Task: estimate the PBEsol+DMFT result for Ru2GeGa in P4/mmm.
Answer: calculated band gap 0.00 eV

Q: What does vdW-DF2 give for Cs₃SO₄Br in P4̄3m, no. 215?
A: The calculated band gap is 3.28 eV.

Task: estimate the HSE06 hybrid DFT result for SnSi2 in I41/amd (-2.25% biaxial strain in the (001) plane, other dimensions held).
Answer: calculated band gap 0.64 eV

Task: estimate the PBEsol+SOC result for intermetallic ZnPd₂In in Fm3̄m, no. 225.
Answer: calculated band gap 0.00 eV

Q: What does DFT (PBEsol) give for Fr₂NaGaCl₅F in I4mm, no. 107 ([110], [001] shear strain component = +1.8%)?
A: The calculated band gap is 2.99 eV.

Q: What does DD-RSH-CAM+SOC give for Li₂AgBiF₆ (lithium silver bismuth fluoride) in R3, no. 146?
A: The calculated band gap is 7.52 eV.

Task: estimate the DFT (PBEsol) result for BaMgSe₂ (barium magnesium selenide) in Pmmn, no. 59.
Answer: calculated band gap 1.90 eV

Task: estimate the HSE06 hybrid DFT result for Sc2CuSi2 in P4/mbm.
Answer: calculated band gap 0.00 eV

Q: What does HSEsol+SOC give for Cs₃H₂F in Immm, no. 71 (under 1.5 GPa pressure)?
A: The calculated band gap is 3.55 eV.

Q: What does r2SCAN meta-GGA give for HfAgCu in I4mm?
A: The calculated band gap is 0.00 eV.

Task: estimate the HSE06 hybrid DFT result for MoW3O12 in P1.
Answer: calculated band gap 2.94 eV

Q: What does DFT-LDA give for intermetallic Ni₃InSn₂ in P6/mmm, no. 191 ((0001) biaxial strain, ε = -3%)?
A: The calculated band gap is 0.00 eV.

Q: What does RS-DDH give for Y₂H₂SOSe₂ in Pm, no. 6?
A: The calculated band gap is 2.88 eV.

Q: What does vdW-DF3-opt1 give for HSbS₂ in C2/m, no. 12?
A: The calculated band gap is 1.08 eV.

Q: What does HSE06 hybrid DFT give for Ba3Sc2ZrS5O4 in P1?
A: The calculated band gap is 2.91 eV.

Task: estimate the HSE06 hybrid DFT result for AlB₂P₃ in P3m1, no. 156 (under 12 GPa pressure).
Answer: calculated band gap 0.21 eV

As measured, unstrained Al4SiC4 (hexagonal, P63mc) has a band gap of 2.4 eV (single crystal, UV-Vis-NIR transmittance).
Q: What does DD-PBE0 give for hexagonal Al₄SiC₄ ((0001) biaxial strain, ε = -1.5%)?
A: The calculated band gap is 1.92 eV.

In experiments on Pb2ScNbO6 (alloy, Pm-3m), the band gap is 3.2 eV (optical absorption edge).
Task: estimate the r2SCAN meta-GGA result for PSN in P4/mmm, no. 123.
Answer: calculated band gap 1.78 eV

Task: estimate the WC result for Ba5Sb2OTe in P4/mmm (on the lattice of Ba5Sb2OSe).
Answer: calculated band gap 0.41 eV

Q: What does HISS give for BaLaSi₂ (barium lanthanum silicide) in Cmcm, no. 63?
A: The calculated band gap is 0.00 eV.

Q: What does DFT-LDA give for MoPtSe₄ (molybdenum platinum selenide) in P6̄m2, no. 187?
A: The calculated band gap is 0.00 eV.

Q: What does r²SCAN+SOC give for W3TaSi8 in P4/mmm?
A: The calculated band gap is 0.00 eV.

Task: estimate the SG4 result for Y₂InP (yttrium indium phosphide) in R3̄m, no. 166.
Answer: calculated band gap 0.00 eV

Q: What does DFT-LDA give for NaInSe₂ (sodium indium selenide) in P3̄m1, no. 164 ((0001) biaxial strain, ε = -3%)?
A: The calculated band gap is 1.06 eV.